Computed values

Formula  Space group  Case  Functional  Volume [Å3/atom]  lab value
orthorhombic HfTi2TaSi4  Pmmm, #47  external pressure of 8 GPa  PBEsol  14.5  -
monoclinic RuCoCu4Al6  P2/m, #10  -  SevenNet-0 (machine-learned potential)  13.8  -
Zn3SSe2  P3m1  -  PBEsol  21.3  -
orthorhombic HfSnO4  Pmn21, #31  external pressure of 20 GPa  PBE  11.5  -
cubic TiNbCl6  Fm-3m, #225  -  SevenNet-0 (machine-learned potential)  28.8  -
tetragonal BaMn2As2  I4/mmm, #139  external pressure of 20 GPa  MACE-MPA-0 (machine-learned potential)  17.1  -
clausthalite (PbSe)  -  -  CHGNet 0.3.0 (machine-learned potential)  30.0  volume 28.71 Å³/atom (diffraction)
CdZnTe2  P-4m2  -  Stillinger-Weber (force field)  31.1  -
tetragonal NbP  I41md, #109  external pressure of 4 GPa  PBEsol  15.2  -
rhombohedral Sc3GaAl4N8  R-3m, #166  -  PET-MAD-S 1.6+D3(BJ) (machine-learned potential)  9.4  -
Co3NiSi4  R3  -4.5% uniaxial strain along [1-100]  PBEsol  10.5  -
trigonal Te  -  -  PBE+D3(BJ)  31.8  volume 33.77 Å³/atom (diffraction)
GaSe  C2/m  -  r2SCAN+D4  25.5  GaSe (P63/mmc): volume 24.24 Å³/atom (diffraction)
orthorhombic BaPbSn2O6  Amm2, #38  under biaxial strain of +0.5% in the (001) plane  PBEsol  14.0  -
trigonal TaSiC2  P3m1, #156  P3m1 chemical order, 38% hetero-pairs  PET-OMAD-S (machine-learned potential)  12.2  -
spinel NiCo2S4  -  under biaxial strain of -2.4% in the (110) plane  PBEsol  13.5  -